GGA-PBEsol gives trigonal TiMo3V2N6 (P3m1, #156) a volume of 9 Å³/atom. r²SCAN+D3(BJ) gives BeBr2 (Ibam) a volume of 26 Å³/atom. In the lab, it shows a volume of 26.77 Å³/atom (diffraction).